First-principles data

At the GGA-PBEsol level, Na<sub>2</sub>GeN<sub>2</sub> [No. 139] (remark: without LO-TO splitting) shows a top zone-centre optical mode of 956 cm⁻¹.
At the r²SCAN level, HgSr<sub>2</sub>O<sub>2</sub>Cl<sub>2</sub> [No. 12] (biaxially strained by +1% in the (001) plane) (remark: without LO-TO splitting) shows a top zone-centre optical mode of 604 cm⁻¹.
At the MACE-MPA-0 (machine-learned potential) level, gamma-FeSi<sub>2</sub> (biaxially strained by -0.5% in the (111) plane) (remark: without LO-TO splitting) shows a top zone-centre optical mode of 279 cm⁻¹.
At the GGA-PBEsol level, Sr2AlNbO6 [Fm-3m] (remark: without LO-TO splitting) shows a top zone-centre optical mode of 839 cm⁻¹.
At the GGA-PBEsol level, B3N2P [Imm2] (-1.5% biaxial strain in the (100) plane) (remark: without LO-TO splitting) shows a top zone-centre optical mode of 1034 cm⁻¹.
At the r²SCAN level, 33R-SiC (biaxially strained by +3% in the (0001) plane) (remark: without LO-TO splitting) shows a top zone-centre optical mode of 940 cm⁻¹. Experimentally, unstrained SiC (3-layer polytype, F-43m) has a highest zone-centre phonon of 795 cm⁻¹ (Raman).
According to GGA-PBEsol, ZrPd3Au2 [Cmmm] (+2% biaxial strain in the (001) plane, other dimensions held) (remark: without LO-TO splitting) has a top zone-centre optical mode of 185 cm⁻¹.
According to r²SCAN, ScAsS<sub>3</sub> [No. 161] (remark: without LO-TO splitting) has a top zone-centre optical mode of 380 cm⁻¹.